{"formula": "LiY3Pd2Cd2", "sg": "R-3m", "xc": "PET-OMat-S (machine-learned potential)", "remark": "without LO-TO splitting", "maximum zone-center phonon frequency (no LO-TO splitting) [cm⁻¹]": 349}
{"formula": "W3Re", "sg": "Immm", "case": "uniaxial [001] strain of +3%", "xc": "r2SCAN", "near-Fermi-level density of states (DOS, window half-width ≈ 0.2 eV) [states/eV per atom]": 0.590, "average electron speed at the Fermi level [10⁵ m/s]": 6.414, "strain energy per atom [meV atom⁻¹]": 18.34, "uniaxial stress (+ tensile, − compressive) [GPa]": 12.39}
{"formula": "ZrN (zirconium mononitride)", "sg": "P63/mmc", "xc": "PBEsol", "lattice parameter along the a axis [Å]": 3.165, "lattice parameter c [Å]": 5.441, "density ρ [g cm⁻³]": 7.404, "average distance from each atom to its closest neighbor [Å]": 2.278, "experiment": "ZrN (B1, Fm-3m): density 7.3 g/cm³ (X-ray)"}
{"formula": "SiGe5N8", "sg": "Pm", "case": "under biaxial strain of +1.5% in the (010) plane, other dimensions fixed", "xc": "PBEsol", "electron band mass [m₀]": 0.26}
{"formula": "Sn2SiGeO8", "sg": "Pmmn", "xc": "LDA", "remark": "doubtful: it includes the strain energy of another functional's geometry", "heat of formation [eV atom⁻¹]": -2.14}
{"formula": "hcp Zn", "sg": "P63/mmc", "xc": "PBE", "lowest optical phonon frequency at Γ (imaginary shown as negative) [cm⁻¹]": 67.29}
{"formula": "Al4PAs3", "sg": "Amm2", "case": "ε_biax = +2.25% in the (001) plane", "xc": "PBE", "lattice parameter along the a axis [Å]": 4.107, "b lattice parameter [Å]": 8.212, "lattice parameter c [Å]": 11.10, "density ρ [g cm⁻³]": 3.226, "average distance from each atom to its closest neighbor [Å]": 2.457, "shortest Al nearest-neighbour distance [Å]": 2.429}
{"formula": "In3Se2S", "case": "nanosheet", "xc": "r2SCAN+D3(BJ)", "remark": "doubtful", "reciprocal of the direction-averaged inverse hole effective mass [m₀]": 3.622}
{"formula": "WMoO6", "sg": "Pmm2", "xc": "PBE", "theoretical minimum direct band gap [eV]": 0.704}
{"formula": "WMoS4", "case": "nanosheet, uniaxially strained in-plane by +1.5%, normal to a shortest lattice vector, remaining dimensions unchanged", "xc": "PBEsol", "EA [eV]": 4.11}
{"formula": "GeSiO4", "sg": "C2", "case": "-3% uniaxial strain along [001]", "xc": "HSE06@PBE", "theoretical minimum direct band gap [eV]": 6.226}
{"formula": "ω-tantalum metal", "sg": "P6/mmm", "xc": "EAM (force field)", "elastic stiffness c11 [GPa]": 260.9, "elastic stiffness c12 [GPa]": 162.8, "elastic stiffness c13 [GPa]": 82.35, "elastic stiffness c33 [GPa]": 373.4, "elastic stiffness c44 [GPa]": -20.35}
{"formula": "Pt7Li", "sg": "Fm-3m", "case": "on the lattice of Pt7Cu", "xc": "PET-OMat-S (machine-learned potential)", "polycrystalline longitudinal elastic wave velocity v_l [km s⁻¹]": 3.965, "aggregate shear-wave velocity V_S [km s⁻¹]": 1.909, "Debye characteristic temperature from elastic data [K]": 258.1}
{"formula": "W4MoN5", "sg": "P-6m2", "case": "+0.8% biaxial strain in the (0001) plane", "xc": "PET-MAD-S 1.6 (machine-learned potential)", "average volume per atom [Å3/atom]": 10.2}
{"formula": "MgI2", "sg": "R-3m", "case": "-0.8% biaxial strain in the (0001) plane", "xc": "PBE+D4", "lowest optical phonon frequency at Γ (imaginary shown as negative) [cm⁻¹]": 64.94}
{"formula": "AgGaOSe", "sg": "R3m", "xc": "MACE-MPA-0 (machine-learned potential)", "remark": "without LO-TO splitting", "maximum zone-center phonon frequency (no LO-TO splitting) [cm⁻¹]": 325}
{"formula": "CsCu2Br3", "sg": "Cmcm", "case": "under an applied pressure of 2 GPa", "xc": "HSEsol", "theoretical minimum direct band gap [eV]": 3.055, "experiment": "CsCu2Br3 (Cmcm) at ambient pressure: optical gap 3.89 eV (powder, photoluminescence excitation peak at room temperature)"}
{"formula": "Sn5STe4", "sg": "I4/mmm", "xc": "PBE", "density ρ [g cm⁻³]": 6.003, "average distance from each atom to its closest neighbor [Å]": 3.068, "lattice parameter along the a axis [Å]": 4.470, "lattice parameter c [Å]": 31.46, "Sn-site bond length averaged over the 6 nearest neighbours [Å]": 3.159}
{"formula": "In2GaAlO6", "sg": "R3", "case": "under an applied pressure of 4 GPa", "xc": "PBEsol", "lattice parameter along the a axis [Å]": 5.148, "lattice parameter c [Å]": 13.93, "density ρ [g cm⁻³]": 6.581, "average distance from each atom to its closest neighbor [Å]": 1.950, "shortest In nearest-neighbour distance [Å]": 2.089, "maximum first-shell In–neighbour separation r_max [Å]": 2.280}
{"formula": "HfZrO4", "sg": "Pc", "xc": "GLLB-SC", "remark": "doubtful", "reciprocal of the direction-averaged inverse hole effective mass [m₀]": 3.625}
{"formula": "Hf2Zr3CN4", "sg": "I4mm", "case": "+2% uniaxial strain along [110], other dimensions held", "xc": "PET-OMat-S (machine-learned potential)", "strain energy per atom [meV atom⁻¹]": 6.806, "uniaxial stress (+ tensile, − compressive) [GPa]": 8.658}
{"formula": "Co5AuSn2", "sg": "Amm2", "xc": "WC", "magnetic moment per atom [Bohr magnetons per atom]": 0.59}
{"formula": "MgSc2GeO6", "sg": "P21/c", "case": "at 15 GPa", "xc": "r2SCAN", "lattice parameter along the a axis [Å]": 4.905, "b lattice parameter [Å]": 5.258, "lattice parameter c [Å]": 8.690, "density ρ [g cm⁻³]": 5.051, "average distance from each atom to its closest neighbor [Å]": 1.904, "shortest O nearest-neighbour distance [Å]": 1.842}
{"formula": "MnAl4", "sg": "Im-3m", "case": "keeping the MnGa4 lattice", "xc": "PBEsol", "theoretical band-gap energy [eV]": 0.00}
{"formula": "GaAlAsSb", "sg": "R3m", "case": "-2% biaxial strain in the (10-10) plane", "xc": "PET-MAD-S 1.6 (machine-learned potential)", "strain energy per atom [meV atom⁻¹]": 7.553, "mean in-plane stress σ_∥ (positive = tensile) [GPa]": -2.446}
{"formula": "FePtPdNi", "sg": "Pmmm", "case": "ε_biax = +3% in the (001) plane", "xc": "PBE", "magnetic moment per atom [Bohr magnetons per atom]": 1.17}
{"formula": "YScCo2Ga10", "sg": "Pmmm", "xc": "LDA", "heat of formation [eV atom⁻¹]": -0.53}
{"formula": "AgTaO3", "sg": "R-3c", "case": "+0.75% uniaxial strain along [0001]", "xc": "PBEsol", "electron band mass [m₀]": 0.45}
{"formula": "MgCd2Se3", "sg": "P21", "case": "uniaxial [010] strain of +0.5%", "xc": "PBEsol", "remark": "doubtful: it relaxed to a cell whose proportions differ from the given one's by over 8%", "electron band mass [m₀]": 0.11}
{"formula": "LiSbS2", "sg": "R-3m", "xc": "GW (G0W0 from PBE)", "theoretical minimum direct band gap [eV]": 1.431}
{"formula": "InAlP2", "sg": "P3m1", "xc": "GW (G0W0 from PBE)", "theoretical band-gap energy [eV]": 2.14, "experiment": "In0.5Al0.5P (zincblende random alloy, F-43m): smallest direct gap 2.6 eV (film, low-temperature optical absorption)"}
{"formula": "ZnS (zinc sulphide)", "sg": "P63mc", "case": "ε_biax = -1.6% in the (0001) plane", "xc": "Stillinger-Weber (force field)", "average volume per atom [Å3/atom]": 19.5, "experiment": "unstrained ZnS (16-layer polytype, P63mc): volume 19.78 Å³/atom (diffraction)"}